DFT results

[r2SCAN] CoIr2Ni3GeSi5 (Pmm2): lattice constant a = 2.909 Å, lattice constant b = 3.468 Å, lattice constant c = 14.67 Å, density = 9.343 g/cm³, mean distance to the nearest neighbour = 2.334 Å
[HSE06] BaSr5ZrO8 (Immm): formation energy = -2.98 eV/atom
[HSE06] HfAuMn (I4mm) (remark: not the ground state): net magnetic moment = 0.00 μB/atom
[PBEsol] Ti5Cu6Al (Immm), +1.6% biaxial strain in the (010) plane, other dimensions held: density of states within about 0.4 eV of the Fermi level = 0.942 states/eV per atom, spin polarisation near the Fermi level = 8.73 %, largest spin moment on one atom = 0.772 μB, energy relative to the unstrained cell = 6.185 meV/atom, mean in-plane stress, positive in tension = 4.384 GPa
[optB88-vdW+U+SOC] CaCu2Al (R-3m): density of states within about 0.2 eV of the Fermi level = 0.455 states/eV per atom
[r2SCAN] SrB2S4 (R-3): lattice constant a = 8.685 Å, lattice constant c = 21.78 Å, density = 2.494 g/cm³, mean distance to the nearest neighbour = 1.985 Å, shortest distance from Sr to another atom = 3.039 Å; vs measured: a = 8.605, c = 21.542 Å (diffraction)
[PBEsol+D3] Xe (P63/mmc), at 2 GPa: calculated band gap = 6.16 eV; vs measured: Xe (solid) at ambient pressure: band gap = 9.3 eV (direct)
[HSE12s] Co3Ni3Pd2 (Pmmm): density of states within about 0.2 eV of the Fermi level = 0.285 states/eV per atom, spin polarisation near the Fermi level = -47.82 %, largest spin moment on one atom = 2.490 μB
[PBEsol+DMFT] Mn4N (Pm-3m), +3% biaxial strain in the (110) plane, other dimensions held: largest lasting moment of a d shell in the paramagnet = 3.431 μB, largest instantaneous moment of a d shell = 3.632 μB
[PBEsol] ZnWO4 (P2/c), +2% biaxial strain in the (010) plane: calculated smallest direct gap = 2.865 eV
[r2SCAN] PbMgYTaO6 (F-43m): mean electron effective mass = 0.81 m_e
[DSH] CrVO4-type InVO4, at 5 GPa: calculated smallest direct gap = 6.430 eV